First-principles data

| Compound | Symmetry | System | expt. | Method | Remark | Result |
|---|---|---|---|---|---|---|
| ordered W0.5Mo0.5S1.75Se0.25 | P3m1 | -1.5% biaxial strain in the (0001) plane | - | r2SCAN+D3(BJ) | - | mean atomic volume 18 Å³ per atom |
| In2Al5As5P2 | R3m | - | - | r2SCAN | without LO-TO splitting | ω_max(Γ) 403 cm⁻¹ |
| Sc2AuAl3 | Pmm2 | - | - | GAM | - | mean atomic volume 18 Å³ per atom |
| In2GeTe | I-42d | - | - | r2SCAN | - | frequency of the lowest Γ-point optical mode (negative values denote imaginary frequencies) 41.29 cm⁻¹ |
| Hf2TiSiO8 | I-4m2 | at 9 GPa | - | WC | - | calculated E_g^dir 3.845 eV |
| YBiO4 | C2/c | - | - | r2SCAN+rVV10 | - | mean atomic volume 13 Å³ per atom |
| sodium hydride | R3m | - | - | M06-2X | - | calculated energy gap 6.0 eV |
| La2ZrN3 | P-3m1 | - | - | r2SCAN | - | room-temperature resistivity 25 uOhm cm |
| CdZn4S2Se3 | R3m | - | - | MACE-MPA-0+D3(BJ) (machine-learned potential) | - | frequency of the lowest Γ-point optical mode (negative values denote imaginary frequencies) 29.69 cm⁻¹ |
| HgBe4SSe4 | R3m | - | - | r2SCAN+rVV10 | - | calculated E_g^dir 0.998 eV |
| SrPtGe3 | I4mm | - | - | LDA | - | ΔH_f -0.7 eV/atom |
| Hf2WN3 | I4/mmm | - | - | LDA | - | mean atomic volume 11 Å³ per atom |
| α-VIr | Cmmm | -1.2% uniaxial strain along [010] | unstrained VIr (Cmmm): volume = 13.67 Å³/atom (diffraction) | HSE06 | - | mean atomic volume 13 Å³ per atom |
| Ti2W7 | P-3m1 | - | - | r2SCAN | - | room-temperature resistivity 10 uOhm cm |
| RbCdP | P63/mmc | - | - | vdW-DF | without LO-TO splitting | ω_max(Γ) 238 cm⁻¹ |
| LaLiOSe | P4/nmm | - | - | PBEsol | - | elastic stiffness constant C13 38.50 GPa; elastic stiffness constant C33 80.50 GPa; elastic stiffness constant C44 35.96 GPa; Hill-averaged Poisson ratio 0.240; polycrystalline longitudinal elastic wave velocity v_l 4.621 km s⁻¹; transverse acoustic velocity v_T in polycrystalline form 2.701 km s⁻¹ |
| FeP4 | C2221 | - | - | SevenNet-0 (machine-learned potential) | - | ΔH_f -0.4 eV/atom |
| InCdGaF6 | P312 | +3.6% biaxial strain in the (0001) plane, other dimensions held | - | PBE0+SOC | - | calculated energy gap 4.6 eV |
| B1 aluminium nitride | - | at 15 GPa | AlN (F-43m): smallest direct gap = 5.93 eV (film, spectroscopic ellipsometry) | r2SCANh | - | calculated E_g^dir 8.164 eV |
| GeSb3 | R-3m | - | - | optB86b-vdW | - | density of electronic states g(E) within roughly 0.2 eV on either side of the Fermi level 0.414 states/eV per atom |
| WPt8 | I4/mmm | - | - | r2SCAN+SOC | - | mean atomic volume 15 Å³ per atom |
| CsRbTl2Hg2S4 | P2 | +1% biaxial strain in the (001) plane | - | HSE06 | - | calculated energy gap 2.3 eV |
| ZnRuGa | Pmmm | - | - | SevenNet-l3i5 (machine-learned potential) | - | VRH shear modulus G 42.82 GPa; Hill-averaged Young's modulus 114.4 GPa; Hill-averaged Poisson ratio 0.336; polycrystalline longitudinal elastic wave velocity v_l 4.840 km s⁻¹; transverse acoustic velocity v_T in polycrystalline form 2.404 km s⁻¹; Debye temperature derived from elastic moduli 308.5 K |
| copper cyanide | R3m | on the lattice of AgCN | - | LDA | doubtful: it relaxed to a cell whose proportions differ from the given one's by over 8%; without LO-TO splitting | ω_max(Γ) 1996 cm⁻¹ |
| ZrTeHBr | R3m | - | - | rVV10 | without LO-TO splitting | ω_max(Γ) 1015 cm⁻¹ |
| PbCl2-type cadmium difluoride | - | - | CdF2 (fluorite, Fm-3m): static permittivity = 8.33 (298 K) | r2SCAN | - | static dielectric constant 11 |
| TaSiP | P4/nmm | - | - | HSE03 | - | bulk modulus 191 GPa |
| BaLu2Se4 | Fd-3m | - | - | r2SCAN+D3(BJ)-ATM | - | directional harmonic mean hole mass ⟨1/m_h*⟩⁻¹ 0.812 m0 |
| Mn5Fe | P-62m | +3.38% shear strain between [11-20] and [1-100] | - | MEAM (force field) | - | energy relative to the unstrained structure 1.705 meV atom⁻¹; shear stress component 1.309 GPa |
| lithium aluminum ditelluride | I4/mcm | - | - | PBEsol | without LO-TO splitting | ω_max(Γ) 340 cm⁻¹ |
| Li2CaSi | F-43m | - | - | LDA | - | mean atomic volume 18 Å³ per atom |
| SrPbTeO6 | P312 | +4.5% shear strain between [0001] and [11-20] | - | LDA | - | calculated energy gap 1.8 eV |